Task: estimate the rev-vdW-DF2 result for ZrNbCN [P4/mmm].
Answer: mean atomic volume 11.8 Å3/atom

Measurements on Ba2In2O5 (Ima2) find an optical gap of 2.94 eV (at an unstated temperature, by diffuse reflectance spectroscopy, on a polycrystal).
Q: What does LAK give for Ba2In2O5 [Ima2]?
A: The calculated energy gap is 1.65 eV.

Task: estimate the GGA-PBE result for Ba<sub>2</sub>CaWO<sub>6</sub> [I4/m] (+1.2% biaxial strain in the (110) plane).
Answer: strain energy E<sub>s</sub> 3.257 meV per atom and average in-plane stress (σ<sub>xx</sub> + σ<sub>yy</sub>)/2 (tensile > 0) 2.794 GPa

Q: What does LDA give for ReSSe [P-6m2]?
A: The mean density of states in a window of roughly ±0.2 eV centred on E<sub>F</sub> is 0.768 states/eV per atom.

Q: What does GGA-PBEsol give for Hg<sub>3</sub>Te<sub>2</sub>S [P-3m1]?
A: The ΔH<sub>f</sub> is -0.04 eV per atom.

Task: estimate the GGA-PBE result for Y<sub>4</sub>As<sub>2</sub>Se<sub>3</sub> [P-6m2].
Answer: lowest Γ-point phonon frequency excluding acoustic modes (imaginary reported as negative) -28.25 cm^-1

Task: estimate the PET-OMat-S (machine-learned potential) result for L12 ScPt<sub>3</sub> [Pm-3m] (remark: without LO-TO splitting).
Answer: highest optical phonon frequency at Γ 220 cm^-1

Task: estimate the SevenNet-l3i5 (machine-learned potential) result for PdNiSi [P3m1] (+1.5% uniaxial strain along [1-100]).
Answer: strain energy E<sub>s</sub> 0.462 meV per atom and tension-positive uniaxial stress 0.661 GPa

Q: What does LDA give for MoReS<sub>2</sub>Se<sub>2</sub> [P-6m2]?
A: The ΔH<sub>f</sub> is -0.57 eV per atom.

Task: estimate the GGA-PBEsol result for TiTaC<sub>2</sub> [P4/mmm].
Answer: mean atomic volume 10.5 Å3/atom

Q: What does r²SCAN give for CoNi<sub>2</sub>Cu [C2/m] (remark: doubtful: it includes the strain energy of another functional's geometry)?
A: The ΔH<sub>f</sub> is 0.06 eV per atom.

Task: estimate the GGA-PBEsol result for HfGe<sub>2</sub>Si<sub>3</sub>N<sub>8</sub> [Pm] (+1.6% biaxial strain in the (100) plane, other dimensions held) (remark: doubtful).
Answer: orientationally averaged effective hole mass (harmonic average) 1.539 m_e